PBE gives AgCuS (Cmcm) a calculated smallest direct gap of 0.650 eV. In experiments on AgCuS (room-temperature orthorhombic (beta), Cmc21), the band gap is 0.9 eV (optical diffuse reflectance).
HSE06@PBE gives the ordered Ga0.75Al0.25As(11-20) surface (P3m1, #156) (10.0 Å film) a calculated smallest direct gap of 2.062 eV. As measured, Ga0.75Al0.25As (alloy, F-43m) has a band gap of 1.81 eV (film, 300 K, direct, reflectivity).
r2SCAN predicts that the ordered Al0.5Ga0.5As(010) surface (Cm, #8) (4.0 Å film) has a calculated smallest direct gap of 2.217 eV.
PBE gives a thin film exposing the (11-20) face of AlBN2 (about 7 Å thick, with P for the outermost N) a calculated smallest direct gap of 1.842 eV.